CuZr2 in C2/m, -2.4% biaxial strain in the (010) plane
functional: EAM (force field)
total energy per atom referenced to zero strain: 7.709 meV per atom
direction-averaged in-plane stress σ$_{ip}$ (positive for tension): -2.215 GPa

Cu3Au-type CrPt$_{3}$
functional: r2SCAN
remark: without LO-TO splitting
highest Γ-point phonon frequency: 210 cm-1

Ga$_{2}$TeSe, sheet, in-plane ε$_{xx}$ = ε$_{yy}$ = +3%
functional: revPBE
remark: doubtful
conduction band minimum below the vacuum level: 4.6 eV

monoclinic HfZr$_{2}$Ti$_{3}$N$_{6}$ in #12, biaxially strained by -0.5% in the (001) plane
functional: PBEsol
density of electronic states g(E) within roughly 0.4 eV on either side of the Fermi level: 0.411 states/eV per atom
total energy per atom referenced to zero strain: 1.057 meV per atom
direction-averaged in-plane stress σ$_{ip}$ (positive for tension): -2.979 GPa

rhombohedral Mg$_{3}$Zn$_{2}$O$_{5}$ in #166, at p = 8 GPa
functional: PBE
harmonic mean of the directional hole effective masses: 1.180 m_e

orthorhombic MnP in #62
functional: PBEsol
density: 6.226 g cm⁻³
mean distance to the closest neighbouring atom: 2.242 Å
unit cell dimension a: 5.143 Å
length of lattice vector b: 3.074 Å
unit-cell edge length c: 5.797 Å
avg. NN distance at the P site (8 neighbors): 2.371 Å
expt.: density 5.776 g/cm³ (X-ray), a = 5.26, b = 3.173, c = 5.916 Å (diffraction, on the paper's own axes)

B2 MgAg in #221, uniaxial ε_[110] = +3%, ε$_{⊥}$ = 0
functional: PET-OMAD-S (machine-learned potential)
remark: without LO-TO splitting
highest Γ-point phonon frequency: 212 cm-1

RbFeZr2O6 in Amm2
functional: PET-OMat-S (machine-learned potential)
remark: not the ground state; without LO-TO splitting
highest Γ-point phonon frequency: 775 cm-1

zinc-blende AlP in F-43m, +3.6% uniaxial strain along [110]
functional: PBE
remark: doubtful: the result may have an error that comes from the set-up or the analysis
average electron effective mass: 0.36 m_e

monoclinic CdZnW$_{2}$O$_{8}$ in #3, uniaxial [001] strain of +0.8%
functional: CHGNet 0.3.0 (machine-learned potential)
atomic volume: 12 Å3/atom

hexagonal Ni$_{2}$In, at p = 6 GPa
functional: PBE
remark: doubtful
density of electronic states g(E) within roughly 0.2 eV on either side of the Fermi level: 0.626 states/eV per atom

PbOsAs2 in R3m, at 4 GPa
functional: PBE
density of electronic states g(E) within roughly 0.2 eV on either side of the Fermi level: 0.708 states/eV per atom
average Fermi velocity: 4.333 10⁵ m/s